Computed values

lithium niobite (LiNbO2), substitutional Na impurity at the Li site, 1 in 8 by DFT-HSE06 → theoretical largest spacing between adjacent energy levels near the Fermi level 2.424 eV, theoretical HOMO-LUMO gap 2.424 eV
Li5PS [P4/mmm] by DFT-HSE06 → theoretical largest spacing between adjacent energy levels near the Fermi level 2.115 eV, theoretical HOMO-LUMO gap 2.115 eV
CdI2-type SiS2 [P-3m1] by Hartree-Fock+SOC → theoretical largest spacing between adjacent energy levels near the Fermi level 8.633 eV, theoretical HOMO-LUMO gap 8.633 eV
YInAl6N8 [Pm] by CAM-B3LYP → theoretical largest spacing between adjacent energy levels near the Fermi level 6.437 eV, theoretical HOMO-LUMO gap 6.437 eV
Al2AsSb [Pm], neutral vacant Al site (site 3 of 6), 24-atom cell by revTPSS (remark: doubtful) → theoretical largest spacing between adjacent energy levels near the Fermi level 0.347 eV
cadmium diarsenide [I4_122] by HLE17 → theoretical largest spacing between adjacent energy levels near the Fermi level 0.573 eV, theoretical HOMO-LUMO gap 0.573 eV [experiment: band gap 1.0 eV (298 K)]
Ge3HfO8 [P2/m] by DFT-PBEsol → theoretical largest spacing between adjacent energy levels near the Fermi level 1.508 eV, theoretical HOMO-LUMO gap 1.508 eV
Ag2AlBS4 [I-4], In substituting for B, 1 in 5 by optB86b-vdW → theoretical largest spacing between adjacent energy levels near the Fermi level 1.804 eV, theoretical HOMO-LUMO gap 1.804 eV
BiI6NaTl2 [R3] by DFT-HSE06 → theoretical largest spacing between adjacent energy levels near the Fermi level 3.072 eV, theoretical HOMO-LUMO gap 3.072 eV
AlIn2P3 [P2_1], neutral vacant In site (site 1 of 2), 24-atom cell by SCAN0 (remark: doubtful: the moment doesn't fit the electron count, so bands are partly filled on this k-mesh) → theoretical largest spacing between adjacent energy levels near the Fermi level 1.367 eV, theoretical HOMO-LUMO gap 0.000 eV, net spin magnetization integrated over the cell 1.5 Bohr magnetons, highest spin magnetic moment among all atomic sites 0.340 Bohr magnetons
Ga2In2Se3Te [Cm] by rev-vdW-DF2 → theoretical largest spacing between adjacent energy levels near the Fermi level 0.357 eV, theoretical HOMO-LUMO gap 0.357 eV
GeIrP [Pmn2_1], neutral vacant Ge site, 24-atom cell by r2SCAN-L → theoretical largest spacing between adjacent energy levels near the Fermi level 0.212 eV, theoretical HOMO-LUMO gap 0.212 eV
anatase TiO2 [I41/amd], Ge substituting for Ti, 1 in 18 by DD-PBE0 → theoretical largest spacing between adjacent energy levels near the Fermi level 3.765 eV, theoretical HOMO-LUMO gap 3.765 eV [experiment: undoped TiO2 (anatase, I41/amd): band gap 3.2 eV]
germanium oxide [Pnma], substitutional Ga impurity at the Ge site, 1 in 8 by DFT-HSE06 → theoretical largest spacing between adjacent energy levels near the Fermi level 3.890 eV, theoretical HOMO-LUMO gap 0.380 eV, net spin magnetization integrated over the cell 1 Bohr magnetons, highest spin magnetic moment among all atomic sites 0.624 Bohr magnetons [experiment: undoped GeO2 (amorphous): optical gap 5.63 eV]
digallium pentatelluride [I4/m] by vdW-DF2 → theoretical largest spacing between adjacent energy levels near the Fermi level 0.921 eV, theoretical HOMO-LUMO gap 0.921 eV [experiment: Ga2Te5 (I4/m): smallest direct gap 1.36 eV (film, optical absorption corrected for scattering)]
Cd5Zn3S6Te2 [R3m] by PBE0 → theoretical largest spacing between adjacent energy levels near the Fermi level 0.946 eV, theoretical HOMO-LUMO gap 0.946 eV
ilmenite-type zinc metasilicate, substitutional Cd impurity at the Zn site, 1 in 8 by DFT-PBEsol → theoretical largest spacing between adjacent energy levels near the Fermi level 3.620 eV, theoretical HOMO-LUMO gap 3.620 eV
calcium hexafluorozirconate [Cmme] by r2SCAN50 → theoretical largest spacing between adjacent energy levels near the Fermi level 12.81 eV, theoretical HOMO-LUMO gap 12.81 eV
wadsleyite (magnesium orthosilicate) [Imma], substitutional Mo impurity at the Mg site (site 2 of 3), 1 in 16 by DD-r2SCANH (remark: doubtful) → theoretical largest spacing between adjacent energy levels near the Fermi level 3.970 eV [experiment: undoped Mg2SiO4 (forsterite, Pnma): band gap 8.8 eV (298 K, approximate value)]
GeSi5 [P-6m2] by DD-r2SCANH → theoretical largest spacing between adjacent energy levels near the Fermi level 0.947 eV, theoretical HOMO-LUMO gap 0.947 eV
Li2Na2O4Zr [C2/m], neutral vacant Li site, 27-atom cell by DFT-PBEsol → theoretical largest spacing between adjacent energy levels near the Fermi level 3.563 eV, theoretical HOMO-LUMO gap 0.000 eV
Na2ScCrSe4 [P2/m] by GW (G0W0@r2SCAN) → theoretical largest spacing between adjacent energy levels near the Fermi level 1.987 eV, theoretical HOMO-LUMO gap 1.987 eV
CdHg2MgTe4 [R3m] by DFT-HSE06 → theoretical largest spacing between adjacent energy levels near the Fermi level 0.707 eV, theoretical HOMO-LUMO gap 0.707 eV
O4PbU [Pbcm], substitutional S impurity at the O site (2-fold site), 6.25% S by PBEsol0 → theoretical largest spacing between adjacent energy levels near the Fermi level 3.639 eV, theoretical HOMO-LUMO gap 3.639 eV
Na2O2Zn [P2_1/c], substitutional K impurity at the Na site (site 1 of 2), 1 in 16 by DD-RSH-CAM → theoretical largest spacing between adjacent energy levels near the Fermi level 5.006 eV, theoretical HOMO-LUMO gap 5.006 eV
pyrite-type N2Sn, neutral vacant N site, 24-atom cell by rVV10 (remark: doubtful) → theoretical largest spacing between adjacent energy levels near the Fermi level 0.497 eV
ClTe2ThTl [P-1], substitutional S impurity at the Cl site, 1 in 6 by DFT-r2SCAN → theoretical largest spacing between adjacent energy levels near the Fermi level 1.748 eV, theoretical HOMO-LUMO gap 0.000 eV
copper zinc tin sulfide [I-42m] by DFT-HSE06 → theoretical largest spacing between adjacent energy levels near the Fermi level 1.186 eV, theoretical HOMO-LUMO gap 1.186 eV
AsGaIn3P3 [Amm2], neutral Ga-on-As antisite defect, 32-atom cell by HSE12s (remark: doubtful: the moment doesn't fit the electron count, so bands are partly filled on this k-mesh) → theoretical largest spacing between adjacent energy levels near the Fermi level 0.452 eV, theoretical HOMO-LUMO gap 0.000 eV, net spin magnetization integrated over the cell 1 Bohr magnetons, highest spin magnetic moment among all atomic sites 0.145 Bohr magnetons
SrHOI [C2/m], La substituting for Sr, 1 in 8 by DD-r2SCANH → theoretical largest spacing between adjacent energy levels near the Fermi level 4.601 eV, theoretical HOMO-LUMO gap 1.632 eV, net spin magnetization integrated over the cell 1 Bohr magnetons, highest spin magnetic moment among all atomic sites 0.428 Bohr magnetons
Al5InP5Sb [Cm] by DFT-HSE06 → theoretical largest spacing between adjacent energy levels near the Fermi level 1.424 eV, theoretical HOMO-LUMO gap 1.424 eV
rubidium triiodide [Pnma] by mBEEF → theoretical largest spacing between adjacent energy levels near the Fermi level 2.259 eV, theoretical HOMO-LUMO gap 2.259 eV